{"compound": "GeSi2O6", "space_group": "C2", "system": "-2.4% biaxial strain in the (001) plane", "method": "SevenNet-l3i5 (machine-learned potential)", "volume [Å^3/atom]": 13}
{"compound": "FeCoPtNi", "space_group": "Pmmm", "system": "+2% biaxial strain in the (001) plane", "method": "PBE", "volume [Å^3/atom]": 13}
{"compound": "Ba2TiSnO6 (barium titanium tin oxide)", "space_group": "No. 123", "system": "(001) in-plane biaxial strain of +0.8%", "method": "rigid-ion Morse (force field)", "volume [Å^3/atom]": 14}
{"compound": "Ba2ZrMoO6", "space_group": "Fm-3m", "system": "-2.4% uniaxial strain along [111]", "method": "PBEsol", "volume [Å^3/atom]": 14}
{"compound": "Al2NP", "space_group": "P3m1", "system": "+1.2% uniaxial strain along [1-100]", "method": "PET-OMAD-S (machine-learned potential)", "volume [Å^3/atom]": 15}
{"compound": "zinc telluride", "system": "(001) in-plane biaxial strain of +0.8%", "method": "r2SCAN", "volume [Å^3/atom]": 29, "observed": "unstrained ZnTe (F-43m): volume = 28.22 Å³/atom (diffraction)"}
{"compound": "HfO2", "space_group": "Pca21", "method": "SCAN", "volume [Å^3/atom]": 11, "observed": "HfO2 (P21/c): volume = 11.53 Å³/atom (diffraction)"}
{"compound": "SnCdSTe", "space_group": "No. 160", "method": "PET-OMat-S (machine-learned potential)", "volume [Å^3/atom]": 33}
{"compound": "ordered Sc0.5In0.5N", "space_group": "No. 12", "system": "(001) in-plane biaxial strain of -1%", "method": "LDA", "volume [Å^3/atom]": 12}
{"compound": "ordered Hf0.25Zr0.25Ti0.5Si2", "space_group": "No. 8", "method": "PET-OMAD-S (machine-learned potential)", "volume [Å^3/atom]": 15}
{"compound": "GaB3SbAs3", "space_group": "R3m", "system": "Cm order with 50% unlike pairs", "method": "PBEsol", "volume [Å^3/atom]": 17}
{"compound": "MgZnO2", "space_group": "P3m1", "system": "-1% biaxial strain in the (0001) plane", "method": "WC", "volume [Å^3/atom]": 12}
{"compound": "alpha-germanium telluride", "space_group": "No. 160", "method": "PBE", "volume [Å^3/atom]": 28, "observed": "GeTe (Fm-3m): volume = 27.27 Å³/atom (diffraction)"}
{"compound": "CaCd2P2", "space_group": "P-3m1", "system": "at 6 GPa", "method": "PBE", "volume [Å^3/atom]": 21, "observed": "CaCd2P2 (P-3m1) at ambient pressure: volume = 22.28 Å³/atom (diffraction)"}
{"compound": "Cu2Na2TeO6", "space_group": "No. 12", "method": "MACE-MPA-0 (machine-learned potential)", "volume [Å^3/atom]": 13, "observed": "volume = 12.23 Å³/atom (200 K, diffraction)"}
{"compound": "chalcopyrite copper gallium diselenide", "system": "(001) in-plane biaxial strain of +1.6%", "method": "PBEsol", "volume [Å^3/atom]": 22, "observed": "unstrained CuGaSe2 (I-42d): volume = 21.76 Å³/atom (293 K, diffraction)"}
{"compound": "InAl2As3", "space_group": "P3m1", "method": "LDA", "volume [Å^3/atom]": 20}
{"compound": "ordered Ga0.5Al0.5P", "space_group": "No. 115", "system": "(110) in-plane biaxial strain of +1.2%", "method": "PBEsol", "volume [Å^3/atom]": 21}
{"compound": "ordered ZnS0.6Se0.4", "space_group": "No. 160", "method": "Stillinger-Weber (force field)", "volume [Å^3/atom]": 21}
{"compound": "FeCoB (iron cobalt boride)", "space_group": "No. 46", "method": "PBEsol", "volume [Å^3/atom]": 9}
{"compound": "Pb3ZrTi2O9 (lead zirconium titanium oxide)", "space_group": "No. 65", "system": "at a pressure of 4 GPa", "method": "MACE-MPA-0 (machine-learned potential)", "volume [Å^3/atom]": 13}
{"compound": "Ag2HN", "space_group": "No. 160", "method": "r2SCAN+rVV10", "volume [Å^3/atom]": 13}
{"compound": "ordered Sn0.625Ge0.375", "space_group": "No. 8", "system": "Cm chemical order, 62% hetero-pairs", "method": "PBEsol", "volume [Å^3/atom]": 30}
{"compound": "Ba2Hf2Bi3Br3", "space_group": "P-6m2", "method": "PBEsol", "volume [Å^3/atom]": 32}
{"compound": "Sn3PO4F3", "space_group": "No. 146", "system": "(0001) in-plane biaxial strain of +1%", "method": "PET-OMat-S (machine-learned potential)", "volume [Å^3/atom]": 19, "observed": "unstrained Sn3PO4F3 (R3): volume = 17.34 Å³/atom (diffraction)"}
{"compound": "Ni2PtPd", "space_group": "I4/mmm", "method": "EAM (force field)", "volume [Å^3/atom]": 13}
{"compound": "double perovskite strontium zinc tungstate", "space_group": "No. 14", "system": "ε_[010] = -0.75%, uniaxial", "method": "PET-MAD-S 1.6 (machine-learned potential)", "volume [Å^3/atom]": 12, "observed": "unstrained Sr2ZnWO6 (P21/c): volume = 12.52 Å³/atom (diffraction)"}
{"compound": "TiVO4 (titanium vanadium oxide)", "space_group": "No. 14", "system": "(001) in-plane biaxial strain of -1.5%", "method": "PET-OMat-S (machine-learned potential)", "volume [Å^3/atom]": 10}
{"compound": "2H-tungsten diselenide", "system": "at a pressure of 6 GPa", "method": "PBE+D3(BJ)", "volume [Å^3/atom]": 18, "observed": "WSe2 (P63/mmc) at ambient pressure: volume = 20.26 Å³/atom (diffraction)"}
{"compound": "Hg3Se2Te", "space_group": "No. 156", "method": "PBEsol", "volume [Å^3/atom]": 31}
{"compound": "AlGa2P2Sb", "space_group": "No. 44", "method": "CHGNet 0.3.0 (machine-learned potential)", "volume [Å^3/atom]": 23}
{"compound": "PNbS4", "space_group": "No. 82", "method": "SevenNet-l3i5 (machine-learned potential)", "volume [Å^3/atom]": 28}